Simulation summary

| crystal | space group | experimental value | theory | remark | calculated E$_{gap}$ [eV] |
|---|---|---|---|---|---|
| beta-NaFeO2-type MgSiN$_2$ | - | band gap = 5.6 eV (wurtzite-type superstructure, orthorhombic, powder, X-ray absorption and emission spectroscopy) | r²SCANh | - | 5.56 |
| SnGe$_7$B$_{24}$ | Cm | - | HSE | - | 2.12 |
| SrGa$_2$As$_2$ | P6$_3$/mmc | - | r²SCAN | - | 0.15 |
| CaAu$_2$O$_4$ | I4$_1$/a | - | B3LYP | - | 3.57 |
| Lu$_2$AlO$_3$(PO$_4$) | Cm | - | HSE | - | 6.27 |
| rhombohedral Sb$_2$Te$_3$ | - | band gap = 0.3 eV (tetradymite, 298 K) | HSE | without spin-orbit coupling | 0.43 |
| BiAsTe$_3$ | R3m | - | HSE | - | 0.72 |
| Sr2CdP2 | Cmc21 | - | DD-r²SCANH with spin-orbit coupling | - | 1.87 |
| Ra$_2$AuP | Fm$\bar{3}$m | - | HSE | - | 1.11 |
| Ba(BrO$_3$)$_2$ | Pa$\bar{3}$ | - | DD-r²SCANH with spin-orbit coupling | - | 6.17 |
| BiCuTeSe | R3m | - | HSE | - | 0.81 |
| Tm$_3$Au$_3$Sb$_4$ | I$\bar{4}$3d | - | r²SCAN | 4f levels left out | 0.79 |
| GaSbS | Pnma | - | HSE | - | 1.66 |
| CaTiPd$_2$Bi$_2$ | I$\bar{4}$2d | - | r²SCAN | - | 0.32 |
| Ca3Mn2P4 | C2/m | - | HSE | - | 0.30 |
| SiC | P63 | SiC (phase not stated): band gap = 3.26 eV | GW (G0W0 from r²SCAN) | - | 3.73 |